Computed values

BaAl4Se7 [Pc] by PBE+D3 → calculated least direct gap 2.49 eV
SrCu2O2 [I41/amd], on the r2SCAN structure by B3LYP → calculated least direct gap 3.69 eV; vs observed: band gap 3.2 eV (p-type)
KAsSe2 [Cc], on the r2SCAN+rVV10 structure by HISS → calculated least direct gap 2.65 eV
NaGe3P3 [Pmc21], on the r2SCAN structure by LC-ωPBE → calculated least direct gap 6.37 eV
CsGdHgSe$_{3}$ [Cmcm] by vdW-DF2 → calculated least direct gap 0.99 eV; vs observed: band gap 2.53 eV (orthorhombic, single crystal, (001) face)
Pb5S2I6 [C2/m], on the r2SCAN+rVV10 structure by G0W0@r²SCAN → calculated least direct gap 2.82 eV; vs observed: optical gap 2.0 eV (approximate value, reflection spectra)
O$_{2}$Sb [Pna2$_{1}$] by r²SCAN+D4 → calculated least direct gap 2.70 eV; vs observed: band gap 3.26 eV (powder, UV-vis absorption at room temperature)
perite BiClO$_{2}$Pb by HSE06+D3 → calculated least direct gap 3.00 eV; vs observed: optical gap 2.45 eV (at an unstated temperature, by diffuse reflectance, on a powder)
GeIn$_{2}$Li$_{2}$S$_{6}$ [Cc] by r²SCANh → calculated least direct gap 3.14 eV; vs observed: band gap 3.45 eV (powder)
orthorhombic O$_{3}$PrSc, structure relaxed at the r²SCAN level by r²SCANh (remark: 4f levels left out) → calculated least direct gap 5.81 eV; vs observed: band gap 4.74 eV
bowieite (Rh$_{2}$S$_{3}$), structure relaxed at the r²SCAN level by HISS → calculated least direct gap 1.59 eV; vs observed: band gap 0.8 eV (orthorhombic, thermal gap)
antifluorite GeMg$_{2}$ [Fm$\bar{3}$m] by r²SCANh → calculated least direct gap 2.08 eV; vs observed: smallest direct gap 1.64 eV